First-principles data

Q: What does PBE give for Hf1 O3 Zn1 in R3c?
A: The volume is 11.9 Å³/atom.

Q: What does SevenNet-l3i5+D3(BJ) (machine-learned potential) give for rhombohedral Bi2Se3 in R-3m?
A: The volume is 28.3 Å³/atom.
Experiment gives it a volume of 28.38 Å³/atom (diffraction).

Q: What does PBEsol give for Hf3 O8 Si1 in P2/m?
A: The volume is 11.2 Å³/atom.

Task: estimate the revPBE result for Hf1 N4 Sc3 in Pm-3m.
Answer: volume 11.7 Å³/atom

Q: What does SevenNet-0 (machine-learned potential) give for C1 Cr1 N1 Zr1 in R3m (-1% biaxial strain in the (0001) plane) (remark: not the ground state)?
A: The volume is 10.6 Å³/atom.

Q: What does PBEsol give for Co2 H2 Th1 in P6/mmm?
A: The volume is 10.8 Å³/atom.

Q: What does PBE give for Ni2InBi in Immm?
A: The volume is 17.7 Å³/atom.

Q: What does PBE give for La2 Pb1 Pd2 in P4/mbm?
A: The volume is 25.9 Å³/atom.
Experimentally, it has a volume of 24.87 Å³/atom (diffraction).

Q: What does LDA give for Mo1 N5 V4 in R-3m (at 8 GPa)?
A: The volume is 8.5 Å³/atom.

Task: estimate the PBE+D3 result for chalcopyrite magnesium silicon phosphide.
Answer: volume 20.8 Å³/atom
As measured, it has a volume of 20.65 Å³/atom (diffraction).

Q: What does PET-OMat-S (machine-learned potential) give for Ge3Hf3N8 in P-6 (-1% biaxial strain in the (0001) plane)?
A: The volume is 14.7 Å³/atom.

Q: What does SevenNet-l3i5 (machine-learned potential) give for tungsten carbide (WC) in Cmcm (-3.6% uniaxial strain along [100])?
A: The volume is 10.9 Å³/atom.
In experiments on unstrained WC (P-6m2), the volume is 10.32 Å³/atom (diffraction).